Calculated properties

SevenNet-0+D3(BJ) (machine-learned potential) gives Zn$_4$S$_2$SeTe (P3m1, no. 156) a G$_H$ of 19.38 GPa, a Hill Young's modulus E$_H$ of 52.94 GPa, an elastic constant C$_{11}$ of 92.99 GPa, an elastic constant C$_{12}$ of 56.70 GPa, an elastic constant C$_{13}$ of 45.24 GPa and an elastic constant C$_{33}$ of 110.6 GPa.
PET-OMAD-S (machine-learned potential) gives Ga$_2$AlSbAs$_2$ (I-4m2, no. 119) a bulk modulus B$_0$ of 58 GPa.
DFT-PBEsol predicts that Mo (molybdenum) (Im-3m, no. 229) has a volume per atom of 15.4 Å^3/atom. Measurements on it find a volume of 15.59 Å³/atom (diffraction).
SevenNet-0 (machine-learned potential) gives PtPdSi$_2$ (Pmc2$_1$, no. 26) (+1.2% biaxial strain in the (010) plane) a volume per atom of 15.4 Å^3/atom.
DFT (LDA) gives Ge$_4$S$_2$SeTe (Pm, no. 6) (+2% biaxial strain in the (001) plane, other dimensions held) a conduction-band effective mass of 0.24 m_0.
DFT-PBE predicts that FeCoPtNi (Pmmm, no. 47) has a total magnetic moment per atom of 1.40 Bohr magnetons per atom. Experiment gives Fe0.25Co0.25Ni0.25Pt0.25 (alloy, Fm-3m) a saturation moment per atom of 1.456 μB (50 K, isothermal magnetization curve).
PET-OMAD-S (machine-learned potential) predicts that α-aluminum has a longitudinal wave velocity of the polycrystalline aggregate of 6.884 km/s, a transverse wave speed c$_T$ in a polycrystalline solid of 3.668 km/s and a θ$_D$ from elastic constants of 482.4 K. Measurements on it find a longitudinal speed of sound of 6220 m/s, a transverse speed of sound of 3.04 km/s (298 K) and a Debye temperature of 375 K.
SevenNet-l3i5 (machine-learned potential) predicts that HfGe$_2$SiO$_8$ (P3, no. 143) has a formation energy per atom of -2.31 eV atom⁻¹.
DFT-r2SCAN gives ZrC$_2$O$_6$ (C222, no. 21) (at 1.5 GPa) a unit-cell parameter a of 4.162 angstrom, a b lattice parameter of 9.428 angstrom, a unit-cell edge length c of 5.583 angstrom, a crystal density of 3.202 g/cm^3, a ⟨d$_{NN}$⟩ of 1.430 angstrom and a mean C-site bond distance (CN = 4) of 1.383 angstrom.
DFT-PBEsol gives InGaSb$_2$ (P3m1, no. 156) (+2% uniaxial strain along [11-20], other dimensions held) a lowest ω$_{opt}$(Γ) (< 0 if imaginary) of 30.32 cm^-1.
PBE+U gives AgFeF3 (Pnma) a unit-cell parameter a of 5.769 angstrom, a b lattice parameter of 8.242 angstrom and a unit-cell edge length c of 5.738 angstrom.
Tersoff (force field) predicts that Ge$_3$Si (P6$_3$mc, no. 186) (-0.8% biaxial strain in the (0001) plane) has an E$_{strained}$ − E$_{unstrained}$ of 1.717 meV atom⁻¹ and an average in-plane stress (tensile positive) of -1.585 GPa.
DFT-PBEsol gives HfVSe$_4$ (Pc, no. 7) a shortest bond length from Se to its first coordination sphere of 2.367 angstrom and a d$_{max}$ from Se to its first coordination shell of 2.855 angstrom.
PET-OMat-S (machine-learned potential) predicts that SrAs$_2$O$_6$ (P-31m, no. 162) has a lowest ω$_{opt}$(Γ) (< 0 if imaginary) of 115.3 cm^-1.
PET-OMat-S+D3(BJ) (machine-learned potential) gives BaSrZn$_2$O$_2$S$_2$ (Amm2, no. 38) (-1.5% biaxial strain in the (001) plane) a volume per atom of 18.1 Å^3/atom.
GFN1-xTB (tight binding) gives Al$_4$NPAs$_2$ (I-4, no. 82) a bulk modulus B$_0$ of 74 GPa.